First-principles data

Within DFT-HSE06, D03 Fe$_{3}$Ge (ε_[111] = -2.4%, uniaxial) is found to have a calculated band gap of 0.00 eV.
Within DFT-r2SCAN, IrPd3Zn4 (space group P4/mmm) is found to have an electrical resistivity at 300 K of 6.5 uOhm cm.
Within HSE06+D3(BJ), carbon ditelluride (CTe$_{2}$) (space group Pa-3) (P = 3 GPa) is found to have a volume per atom of 26.9 A^3/atom.
Within DFT-r2SCAN, Pb3MgSnTe5 (space group R3m) (remark: without LO-TO splitting) is found to have a top zone-centre optical mode of 199 1/cm.
Within evGW@r²SCAN, BeCd$_{3}$Se$_{4}$ (space group I-42m) is found to have a calculated band gap of 2.29 eV.
indium sulfide (In$_{2}$S$_{3}$) (space group R-3m) was studied in r²SCAN+rVV10, where its volume per atom equals 22.4 A^3/atom. In experiments on In2S3 (R-3c), the volume is 21.83 Å³/atom (diffraction).
LuO$_{5}$SSbZn$_{2}$ (space group P1) was studied in DFT-PBEsol, where its volume per atom equals 13.0 A^3/atom.
Within DFT-r2SCAN, AgK$_{2}$O$_{4}$Sb (space group I-4) ((001)-plane biaxial strain: +2%) is found to have a ΔE vs. the undeformed cell of 3.517 meV per atom and an avg. in-plane stress (+ = tension) of 1.568 GPa.
Within DFT-HSE06, AlMgRh$_{2}$ (space group P4/mmm) is found to have an electronic DOS in a window of about ±0.2 eV centered on the Fermi energy of 0.224 states/eV per atom, an average Fermi velocity of 9.509 10⁵ m/s, a Hill-averaged shear modulus G$_{H}$ of 96.47 GPa, a Hill Young's modulus E$_{H}$ of 241.8 GPa, a stiffness matrix element C11 of 305.9 GPa and a stiffness matrix element C12 of 102.2 GPa.
MoRu (space group Pmmn) was studied in DFT-HSE06 (remark: doubtful: it includes the strain energy of another functional's geometry), where its formation energy equals 0.17 eV atom⁻¹.
Within DFT-r2SCAN, Hf$_{2}$OTi$_{2}$ (space group P4/mmm) (ε_[110] = -1%, uniaxial) (remark: without LO-TO splitting) is found to have a top zone-centre optical mode of 480 1/cm.
C$_{3}$CrTiW (space group P3m1) was studied in DFT-r2SCAN, where its volume per atom equals 9.8 A^3/atom.